{"formula": "ZnGeN2", "sg": "P21/c", "xc": "DFT (LDA)", "remark": "doubtful: it includes the strain energy of another functional's geometry", "E_form [eV per atom]": -0.6}
{"formula": "tetragonal lithium metaaluminate (LiAlO₂)", "sg": "P4₁2₁2, no. 92", "expt.": "formation enthalpy = -1190 kJ/mol, or -3.08 eV/atom (298 K, Kubaschewski's thermochemical tables)", "xc": "PBEsol+D3", "remark": "doubtful: it includes the strain energy of another functional's geometry", "E_form [eV per atom]": -2.8}
{"formula": "AlIn₂Se₂S", "case": "atomically thin sheet", "xc": "DFT (r2SCAN)", "E_form [eV per atom]": -0.7}
{"formula": "monoclinic ordered AlP₀.₄As₀.₆", "sg": "Cm, no. 8", "xc": "PW91", "remark": "doubtful: it includes the strain energy of another functional's geometry", "E_form [eV per atom]": -0.6}